As measured, MgZn2O3 (alloy, P63mc) has a band gap of 3.99 eV (film, optical transmission). We ran HSE06@PBE on MgZn2O3 (Imm2) (+3% biaxial strain in the (001) plane) and found that its computed min. direct gap is 3.058 eV.
We ran mBJ on Sr3HfTi2O9 (P-3m1) and found that its computed min. direct gap is 3.481 eV.
Experiment gives unstrained Se (P3221) a smallest direct gap of 1.95 eV (at an unstated temperature). When trigonal Se (P3221) (+1.6% biaxial strain in the (0001) plane) is calculated with optB88-vdW, the computed min. direct gap is 0.790 eV.
In experiments on unstrained AlN (2H, P63mc), the band gap is 6.2 eV (direct). When wurtzite aluminium nitride (P63mc) (under uniaxial strain of +2.4% in the [0001] direction, other dimensions fixed) is calculated with PBE+D3(BJ), the computed min. direct gap is 4.207 eV.
When ordered Mg0.5Hg0.5I2 (P-4m2) (biaxially strained by +0.75% in the (001) plane) is calculated with HSE06@PBE, the computed min. direct gap is 2.672 eV.
Experimentally, GeO2 (P3221) has a band gap of 6.6 eV (hexagonal, quartz type). We ran PW91 on hexagonal germanium(IV) oxide and found that its computed min. direct gap is 3.176 eV.
We ran HSEsol on Bi2PbSnO6 (R-3) and found that its computed min. direct gap is 2.712 eV.
When Ge2SbScTe5 (P3m1) is calculated with HSE, the computed min. direct gap is 0.624 eV.
When BaAl2HfO6 (P4/mmm) is calculated with HSE06@PBE, the computed min. direct gap is 4.381 eV.
When Ga2Al5As7 (C2) (+3% biaxial (100) strain at constant perpendicular cell length) is calculated with PBE0@PBE, the computed min. direct gap is 2.274 eV.
We ran PBE+D3(BJ) on AuBiCl4 (Cmmm) (at p = 1.5 GPa) and found that its computed min. direct gap is 1.007 eV.
Experimentally, Mg2SiO4 (forsterite, Pnma) at ambient pressure has a band gap of 8.7 eV (300 K, normal-incidence specular reflectance). When dimagnesium silicate (Pbam) (at p = 7.5 GPa) is calculated with DFT-LDA, the computed min. direct gap is 5.016 eV.
When PbZnNCl (P3m1) is calculated with TASK, the computed min. direct gap is 3.035 eV.
When RuSe2 (Pnnm) (-2.4% uniaxial strain along [010]) is calculated with PBE+SOC, the computed min. direct gap is 1.208 eV.
We ran HSE06@PBE on ordered Sb2Se0.5Te2.5 (P1) (biaxially strained by +1% in the (100) plane) and found that its computed min. direct gap is 0.406 eV.
In the lab, unstrained HfSe2 (1T, P-3m1) shows a smallest direct gap of 2.02 eV (reflectivity). When 1T-hafnium(IV) selenide (under +1.2% shear between [11-20] and [0001]) is calculated with rev-vdW-DF2, the computed min. direct gap is 1.484 eV.
As measured, InSe (rhombohedral, R3m) at ambient pressure has a smallest direct gap of 1.35 eV. When γ-InSe (R3m) (at 4.5 GPa) is calculated with DFT-LDA, the computed min. direct gap is 0.404 eV.
We ran DFT-LDA on MgIn2SiO6 (P-6m2) and found that its computed min. direct gap is 0.654 eV.
Experiment gives CaTiO3 (orthorhombic perovskite, Pnma) a smallest direct gap of 3.5 eV (Gamma-Gamma, approximate). We ran HSE on tetragonal calcium titanium trioxide and found that its computed min. direct gap is 3.768 eV.
We ran GGA-PBE on Sc2InYN4 (P4/mmm) and found that its computed min. direct gap is 0.355 eV.
We ran PBE+U on a two-dimensional structure of zirconium(IV) molybdate (in-plane uniaxial ε = +3.2%, ⊥ shortest lattice translation, other dimensions kept constant) and found that its computed min. direct gap is 3.479 eV.
We ran GW (G₀W₀@PBE) on ordered Si0.5Ge0.5 (P3m1) (+1% uniaxial deformation along [0001]) and found that its computed min. direct gap is 1.483 eV.
When Al7As2Sb5 (R3m) is calculated with GGA-PBE, the computed min. direct gap is 0.337 eV.
We ran PBEsol0 on Mg2TiHfO6 (R3) and found that its computed min. direct gap is 6.241 eV.
Experiment gives BN (hexagonal (layered), P63/mmc) a smallest direct gap of 6.42 eV (film, 300 K, photocurrent excitation spectroscopy). We ran GGA-PBE on zinc-blende boron nitride (biaxially strained by +1.5% in the (111) plane) and found that its computed min. direct gap is 8.461 eV.
Measurements on unstrained W0.5Mo0.5S2 (alloy, P63/mmc) find a smallest direct gap of 1.85 eV (photoluminescence). When ordered W0.5Mo0.5S2 (Pm) (biaxially strained by +1% in the (001) plane) is calculated with PBE+D3(BJ), the computed min. direct gap is 1.619 eV.
We ran HSE on 4H-Ge (P63/mmc) (-2.4% biaxial strain in the (0001) plane) and found that its computed min. direct gap is 0.529 eV.
We ran GGA-PBEsol on Ba2TiSnO6 (Pmm2) (biaxially strained by +1% in the (010) plane) and found that its computed min. direct gap is 2.506 eV.
In experiments on GaP0.5As0.5 (alloy, F-43m), the smallest direct gap is 2.04 eV (polycrystal, 1e+17 carriers per cm³, 300 K, electroreflectance). When ordered GaP0.5As0.5 (P3m1) (under +4.5% shear between [11-20] and [1-100]) is calculated with GW (G₀W₀@PBEsol), the computed min. direct gap is 1.310 eV.
When KScHf2O6 (Amm2) is calculated with r2SCAN+rVV10, the computed min. direct gap is 4.195 eV.
We ran r2SCAN0 on Y3InN4 (R-3m) (under uniaxial strain of -2.4% in the [0001] direction, other dimensions fixed) and found that its computed min. direct gap is 3.545 eV.
When YF3 (Fm-3m) is calculated with GGA-PBEsol, the computed min. direct gap is 6.199 eV.